First-principles data

ZrTa₂C₃ in P3̄m1, #164 by DFT (PBE) → atomic volume 11.7 Å^3/atom
delta-HfN by optB88-vdW → atomic volume 11.8 Å^3/atom [measured: volume = 11.53 Å³/atom (diffraction)]
alpha-Mg by EAM (force field) → atomic volume 23.1 Å^3/atom [measured: volume = 23.79 Å³/atom (diffraction)]
Pt₅InP in P4/mmm, #123 by r2SCAN meta-GGA → atomic volume 15.8 Å^3/atom
B1 YBi by PET-OMAD-S (machine-learned potential) → atomic volume 30.3 Å^3/atom
Ti₂AlC MAX phase, ε_biax = -1% in the (0001) plane by DFT-LDA → atomic volume 13.1 Å^3/atom
TlYTe₂ in R3̄m, #166 by DFT-LDA → atomic volume 31.8 Å^3/atom
ordered W₀.₂₅Mo₀.₇₅N in P6̄m2, #187 by r2SCAN meta-GGA → atomic volume 10.0 Å^3/atom